| Compound | Symmetry | Case | Functional | Calculated band gap E_g [eV] | measured |
|---|---|---|---|---|---|
| Rb₂AtI₆Br | P1 | - | an optimally tuned hybrid with spin-orbit coupling | 2.85 | - |
| sodium triniobate | Cm | - | DD-r2SCANH with spin-orbit coupling | 3.99 | - |
| Pa₃Mo₃Ga₈ | Immm | - | DFT-r2SCAN | 0.00 | - |
| Ba₂LaN₂H | P-3m1 | - | DFT-HSE06 | 1.61 | - |
| LiAgCrO4 | I-4 | no spin | DFT-r2SCAN | 1.47 | - |
| GaSCl | Pnnm | - | DFT-HSE06 | 4.33 | - |
| Na₂TiSe₃ | C2/m | - | DFT-HSE06 | 1.54 | - |
| RhAsO | P2₁3 | - | DFT-HSE06 | 2.36 | - |
| LuScW2N6 | Pc | - | DFT-r2SCAN | 1.67 | - |
| TaNbO2I4 | Cm | - | DFT-HSE06 | 1.61 | - |
| Cs₄NaGaO₄ | I222 | - | DFT-HSE06 | 3.88 | - |
| Cd3(SeO3)2(SeO4) | P21 | - | DFT-r2SCAN | 3.93 | band gap = 4.39 eV (298 K, UV-vis diffuse reflectance) |
| CsLuS₂ | P6₃/mmc | - | r2SCAN+rVV10 | 2.42 | - |
| Ba₃NbSb₃O | Pnma | - | DFT-HSE06 | 1.18 | - |
| Ge₂OF₂ | P-1 | - | r2SCAN+rVV10 | 3.54 | - |
| TiRh | P4/mmm | - | DFT-PBE | 0.00 | TiRh (phase not stated): band gap = 0 eV (a metal, no gap) |